Computed values

MS-PBEl gives Au2SnSb [P4/mmm] (+1.6% uniaxial strain along [110], other dimensions held) a density of states within about 0.2 eV of the Fermi level of 0.440 states/eV per atom, a mean Fermi velocity of 11.58 10⁵ m/s, an energy relative to the unstrained cell of 3.189 meV/atom and a uniaxial stress, positive in tension of 2.778 GPa. HSE06 predicts that InGa5N3As3 [Pmm2] has a density of states within about 0.4 eV of the Fermi level of 0.020 states/eV per atom. In the lab, unstrained Mn2O3 (Pbca) shows an ordered moment of 3.3 μB (for Mn, 2 K, neutron powder diffraction). PBEsol+SOC predicts that manganic oxide [R-3, No. 148] (-3% (0001) biaxial strain) has a largest spin moment on one atom of 4.573 μB and a largest orbital moment on one atom, in size of 0.012 μB. vdW-DF2 gives Mg2CdSn3O6 [Cm] a calculated band gap of 1.22 eV.